Simulation summary

Within DFT-PBEsol, a Ga_Cd center (site 2 of 2) in CdO3Zn2 (P3m1) (1 of 6 replaced) is found to have a cell parameter a of 3.294 angstrom, a c-axis length of 16.49 angstrom, an average distance from the dopant site to its 4 nearest neighbors of 1.861 angstrom and a volumetric strain based on volume per atom of -1.959 %.
Within DFT-r2SCAN, a Ta_Nb center (site 5 of 5) in N8Nb7Ti (Pmm2) (Ta doping level: 14.3%) is found to have a cell parameter a of 2.963 angstrom, a b of 11.06 angstrom, a c-axis length of 5.136 angstrom, an average distance from the dopant site to its 6 nearest neighbors of 2.198 angstrom and a volumetric strain based on volume per atom of -0.011 %.
WMoN2 (P3m1) was studied in DFT (LDA), where its cell parameter a equals 2.818 angstrom and its c-axis length equals 11.32 angstrom.
CrB-type SiZr was studied in DFT-PBE, where its cell parameter a equals 3.779 angstrom, its b equals 9.961 angstrom, its c-axis length equals 3.765 angstrom, its mass density equals 5.591 g/cc, its avg. NN distance r_NN equals 2.600 angstrom and its closest atom–atom distance equals 2.451 angstrom. In the lab, it shows a = 3.752, b = 9.9, c = 3.749 Å (powder, Debye-Scherrer X-ray diffraction, on the paper's own axes). In the lab, SiZr (phase not stated) shows a density of 5.56 g/cm³ (X-ray).
Within DFT-r2SCAN, As2S3Y4 (P-6m2) is found to have a cell parameter a of 8.264 angstrom and a c-axis length of 3.892 angstrom.
A F_O center (site 4 of 4) in FeLiO3Sr (P2/m) (F doping level: 8.33%) was studied in DFT-PBEsol, where its cell parameter a equals 5.959 angstrom, its b equals 3.458 angstrom, its c-axis length equals 7.806 angstrom, its average distance from the dopant site to its 2 nearest neighbors equals 1.971 angstrom and its volumetric strain based on volume per atom equals -0.233 %.
Ge5Si (Imm2) was studied in DFT-PBE, where its cell parameter a equals 4.042 angstrom, its b equals 12.12 angstrom and its c-axis length equals 5.707 angstrom.
A Cd_Ga center in GaInO4Zn (R3m) (1 of 4 replaced) was studied in DFT-PBEsol, where its cell parameter a equals 3.363 angstrom, its c-axis length equals 25.85 angstrom, its average distance from the dopant site to its 5 nearest neighbors equals 2.140 angstrom and its volumetric strain based on volume per atom equals 2.950 %.
HgZnTe2 (P-4m2) was studied in DFT-PBEsol, where its cell parameter a equals 4.441 angstrom and its c-axis length equals 6.307 angstrom.
An As_Te center in RuTeTi (F-43m) (1 of 8 replaced) was studied in DFT-r2SCAN, where its cell parameter a equals 6.079 angstrom, its average distance from the dopant site to its 4 nearest neighbors equals 2.594 angstrom and its volumetric strain based on volume per atom equals -1.283 %.
Within DFT-PBEsol, MnFeB2 (Pmc21) is found to have a cell parameter a of 2.952 angstrom, a b of 4.034 angstrom, a c-axis length of 5.372 angstrom, a mass density of 6.873 g/cc, an avg. NN distance r_NN of 1.966 angstrom and a closest atom–atom distance of 1.793 angstrom.
A Sn_Al center (site 2 of 5) in ordered AlP0.5As0.5 (P-3m1) (1 of 24 replaced) was studied in DFT-PBE, where its cell parameter a equals 3.708 angstrom, its c-axis length equals 23.73 angstrom, its average distance from the dopant site to its 8 nearest neighbors equals 2.770 angstrom and its volumetric strain based on volume per atom equals 1.589 %.
sulvanite-type Cu3TaSe4 (P-43m) was studied in DFT-r2SCAN, where its cell parameter a equals 5.666 angstrom, its mass density equals 6.274 g/cc, its avg. NN distance r_NN equals 2.445 angstrom and its mean interatomic distance between selenium and its 4 nearest neighbouring atoms equals 2.448 angstrom. In experiments on it, a = 5.664 Å (powder).
ordered Sn0.1Ge0.6Si0.3 (R3m) was studied in DFT-r2SCAN, where its cell parameter a equals 4.021 angstrom and its c-axis length equals 49.43 angstrom.
Within PBE+D3(BJ), Br4Ti (C2/c) is found to have a cell parameter a of 12.26 angstrom, a b of 7.527 angstrom, a c-axis length of 6.297 angstrom and an angle between the a and c axes of the conventional cell of 90.55 °.
Within DFT-PBE, CSi (P63mc) (+3.6% biaxial strain in the (0001) plane) is found to have a cell parameter a of 3.204 angstrom and a c-axis length of 10.09 angstrom. In the lab, unstrained CSi (4H, P63mc) shows a = 3.08 Å (may contain about 1 at% Al, X-ray diffraction).
CoNiPt (P3m1) was studied in DFT-PBE, where its cell parameter a equals 2.659 angstrom and its c-axis length equals 6.300 angstrom.
An I_Se center in Pb3S2Se (I4/mmm) (1 of 5 replaced) was studied in DFT-r2SCAN, where its cell parameter a equals 4.308 angstrom, its c-axis length equals 18.26 angstrom, its average distance from the dopant site to its 6 nearest neighbors equals 3.282 angstrom and its volumetric strain based on volume per atom equals 2.234 %.
Within DFT-PBEsol, AlN is found to have a cell parameter a of 3.114 angstrom and a c-axis length of 4.984 angstrom. In the lab, it shows a = 3.111, c = 4.98 Å.
Pb4S2Se3Sn (R-3m) was studied in DFT-PBE, where its cell parameter a equals 4.312 angstrom, its c-axis length equals 52.82 angstrom, its mass density equals 7.314 g/cc, its avg. NN distance r_NN equals 3.026 angstrom and its closest atom–atom distance equals 3.011 angstrom.
Within DFT-PBE, MgO6Sn2Zn (R3) is found to have a cell parameter a of 5.350 angstrom, a c-axis length of 14.30 angstrom, a mass density of 5.943 g/cc, an avg. NN distance r_NN of 2.060 angstrom and a mean interatomic distance between tin and its 6 nearest neighbouring atoms of 2.109 angstrom.
A Si_As center in AsCdGeP (R3m) (1 of 7 replaced) was studied in DFT-PBEsol, where its cell parameter a equals 4.032 angstrom, its c-axis length equals 20.42 angstrom, its average distance from the dopant site to its 4 nearest neighbors equals 2.474 angstrom and its volumetric strain based on volume per atom equals -1.042 %.
A S_Sb center (site 1 of 2) in B3PSb2 (P3m1) (biaxial ε_∥ = +1% in (0001) ({111} in cubic indices), 1/8 substitution) was studied in DFT-PBEsol, where its cell parameter a equals 3.580 angstrom, its c-axis length equals 8.449 angstrom, its average distance from the dopant site to its 4 nearest neighbors equals 2.041 angstrom and its volumetric strain based on volume per atom equals -2.356 %.
Within r2SCAN+D3(BJ), TaMoSe4 (Cm) is found to have a cell parameter a of 12.89 angstrom, a b of 3.386 angstrom, a c-axis length of 5.877 angstrom, a mass density of 7.766 g/cc, an avg. NN distance r_NN of 2.550 angstrom and an angle between the a and c axes of the conventional cell of 98.72 °.
HfN3Zr2 (Immm) was studied in DFT-r2SCAN, where its cell parameter a equals 3.224 angstrom, its b equals 4.558 angstrom, its c-axis length equals 9.699 angstrom, its mass density equals 9.390 g/cc, its avg. NN distance r_NN equals 2.258 angstrom and its closest atom–atom distance equals 2.236 angstrom.
A P_S center (site 3 of 3) in Hg6S3Se2Te (P3m1) (P doping level: 16.7%) was studied in DFT-PBE, where its cell parameter a equals 4.350 angstrom, its c-axis length equals 21.73 angstrom, its average distance from the dopant site to its 4 nearest neighbors equals 2.556 angstrom and its volumetric strain based on volume per atom equals -0.467 %.
zinc-blende CdS (F-43m) was studied in DFT-PBE, where its cell parameter a equals 5.936 angstrom, its mass density equals 4.588 g/cc, its avg. NN distance r_NN equals 2.570 angstrom and its closest atom–atom distance equals 2.570 angstrom. Experiment gives it a = 5.84 Å (zincblende, 300 K) and a density of 4.82 g/cm³ (cubic).
Within rVV10, a Ga_Sn center (site 3 of 5) in CdS6Sn5 (Pm) (1 of 10 replaced) is found to have a cell parameter a of 5.949 angstrom, a b of 4.043 angstrom, a c-axis length of 12.34 angstrom, an average distance from the dopant site to its 3 nearest neighbors of 2.600 angstrom and a volumetric strain based on volume per atom of -2.347 %.
CdMgO6Zn4 (Pmm2) was studied in DFT-PBEsol, where its cell parameter a equals 3.274 angstrom, its b equals 9.910 angstrom and its c-axis length equals 4.616 angstrom.
Within DFT-PBEsol, a Ru_Ir center in IrSiTa (Pnma) (1 of 8 replaced) is found to have a cell parameter a of 6.359 angstrom, a b of 3.784 angstrom, a c-axis length of 7.245 angstrom, an average distance from the dopant site to its 4 nearest neighbors of 2.387 angstrom and a volumetric strain based on volume per atom of -0.117 %.
NiPdSi2 (Pmn21) was studied in DFT-r2SCAN, where its cell parameter a equals 3.385 angstrom, its b equals 5.391 angstrom and its c-axis length equals 5.882 angstrom.
A Lu_Hf center in 1T-HfTe2 (Lu doping level: 25%) was studied in r2SCAN+D3(BJ), where its cell parameter a equals 4.013 angstrom, its c-axis length equals 6.690 angstrom, its average distance from the dopant site to its 6 nearest neighbors equals 2.961 angstrom and its volumetric strain based on volume per atom equals 1.255 %.